compound, symmetry, case, functional, remark, result, measured
Ga2AlP2As, I-4m2, -, WC, -, mh* (harmonic average over directions) 0.215 m_e, -
Ca3Ga3SnGe2H3, R3, -, DFT (PBEsol), -, mass per unit volume 4.622 g/cc; avg. NN distance rNN 2.093 Å; lattice constant a 7.239 Å; c-axis lattice parameter 14.16 Å; mean nearest-neighbour (NN) distance of germanium for a coordination number of 3 2.461 Å; mean nearest-neighbour (NN) distance of tin for a coordination number of 3 2.621 Å, -
ordered Mg2Si0.75Ge0.25, Pm-3m, -, r2SCAN meta-GGA, -, conduction-band effective mass 0.23 m_e, -
ordered In0.5Ga0.5N, R3m, uniaxial strain ε = +1.5% along [0001], MACE-MPA-0 (machine-learned potential), -, E_strain 2.280 meV/atom; stress along the uniaxial loading direction (positive for tension) 3.597 GPa, -
molybdenum diboride (MoB2), P63/mmc, -, PET-OMAD-S (machine-learned potential), -, ΔEf -0.4 eV atom⁻¹, "MoB2 (hexagonal, P6/mmm): formation enthalpy -96.3 kJ/mol (298 K)"
cubic boron phosphide, -, uniaxial strain ε = +1.6% along [001], DFT (PBEsol), -, mass per unit volume 2.974 g/cc; avg. NN distance rNN 1.964 Å; distance from phosphorus to the closest atom in its first coordination shell 1.964 Å; distance from phosphorus to the furthest atom in its first coordination sphere 1.964 Å; average Poisson strain -0.287 %, "unstrained BP (cubic, F-43m): density 2.97 g/cm³"
rock-salt barium sulfide, Fm-3m, at a pressure of 6 GPa, DFT (PBEsol), -, mean atomic volume 29 Å3/atom, BaS (Fm-3m) at ambient pressure: volume 32.58 Å³/atom (diffraction)
intermetallic ScAu2, I4/mmm, -, DFT (PBEsol), -, B0 140 GPa, -
magnesium bismuthide (Mg3Bi2), P-3m1, at the lattice parameters of Mg3Sb2, PET-OMAD-S (machine-learned potential), -, "elastic constant C44 23.65 GPa; Voigt-Reuss-Hill Poisson ratio ν_VRH 0.332; speed of sound (longitudinal, polycrystalline) 3.550 km s⁻¹; transverse acoustic velocity vT in polycrystalline form 1.780 km s⁻¹; Debye temperature from elastic constants 201.4 K", "unstrained Mg3Bi2 (P-3m1): longitudinal speed of sound 3.12 km/s (polycrystal, resonant ultrasound spectroscopy), transverse speed of sound 1.52 km/s, Debye temperature 175 K (single crystal, calorimetric, T^3 term of low-temperature heat capacity)"
intermetallic MgAg, R-3m, -, LAK, -, N(E) within ~0.4 eV of EF 0.272 states/eV per atom, -
ordered Ga0.5Al0.5N, P4/mmm, +2.4% biaxial strain parallel to (001), HSE06@PBE, -, theoretical smallest valence-to-conduction band gap at the same k-point 2.845 eV, -
aluminum (Al), -, -, DFT (PBEsol), -, B0 84 GPa, bulk modulus 70 GPa
GaBNP, P3m1, -, revPBE, -, conduction-band effective mass 0.24 m_e, -
intermetallic LaIn3, Pm-3m, -, DFT (PBE), -, theoretical band gap 0.0 eV, "band gap 0 eV (AuCu3 type, a metal, no gap)"
full-Heusler SnNi2Zr, -, -, DFT-LDA, -, mean atomic volume 15 Å3/atom, volume 15.38 Å³/atom (diffraction)
ordered Ta0.5Nb0.5ZrN2, P-6m2, -, DFT (PBEsol), -, B0 304 GPa, -
Nb, Im-3m, -, DFT (PBEsol), -, electrical resistivity at 300 K 16 micro-ohm cm, resistivity 15 μΩ cm (298 K)
beta-tin, I41/amd, "under biaxial strain of +4.5% in the (001) plane, other dimensions fixed", SevenNet-0 (machine-learned potential), without LO-TO splitting, highest Γ-point phonon frequency 51 cm^-1, "Sn (β-Sn, I41/amd): highest zone-centre phonon 126.6 cm⁻¹ (Γ5 mode, zero-pressure value of fit to pressure data, Raman spectroscopy)"
LaAl2Sb2 (lanthanum aluminum antimonide), P-3m1, -, DFT (PBEsol), -, (ρλ)_c 21.88 10⁻¹⁶ Ω m², -
ZrNbC2 (zirconium niobium carbide), P4/mmm, -, DFT (PBE), doubtful: it includes the strain energy of another functional's geometry, ΔE_mix vs. Fm-3m ZrC and Fm-3m NbC 4.095 meV/atom, -
NaCl-type zinc telluride, -, -, r2SCAN meta-GGA, -, ΔEf -0.2 eV atom⁻¹, "ZnTe (zincblende (B3), F-43m): formation enthalpy -120 kJ/mol, or -0.624 eV/atom (298 K)"
TaSiC2, R-3m, -, r2SCAN meta-GGA, -, resistivity–mean free path product in the basal plane 11.72 10⁻¹⁶ Ω m²; (ρλ)_c 9.066 10⁻¹⁶ Ω m², -
BeZn3S4, P-43m, -, DFT (PBEsol), -, conduction-band effective mass 0.23 m_e, -
intermetallic CoAgAl2, Fm-3m, -, PET-OMat-S (machine-learned potential), -, ΔEf -0.2 eV atom⁻¹, -